Formula; Space group; lab value; Method; Volume [Å³ per atom]
BaNd2MnSeS4; Pnma; -; r²SCAN; 25.6
Sr2YIrO6; P2_1/c; -; r²SCAN; 13.7
Ga8WO12Se2; Pm; -; HSE06+D3; 11.6
Mo2AlGe3; C2; -; r²SCAN; 15.0
Ac4IrCTeI; P3m1; -; r²SCAN; 33.1
PbTiO3; R3m; PbTiO3 (P4mm): volume = 12.68 Å³/atom (298 K, diffraction); r2SCANh; 12.4
Bi4Te3S3; R3m; -; HSE06+D3; 28.3
CuNb2HS4; Pmma; -; r²SCAN; 18.0